DFT results

Crystal  Symmetry  Functional  Remark  Volume [Å³/atom]  measured
CrBiO3  Pm-3m  r2SCAN+rVV10  not the ground state  11.4  CrBiO3 (C2/c): volume = 11.79 Å³/atom (130 K, diffraction)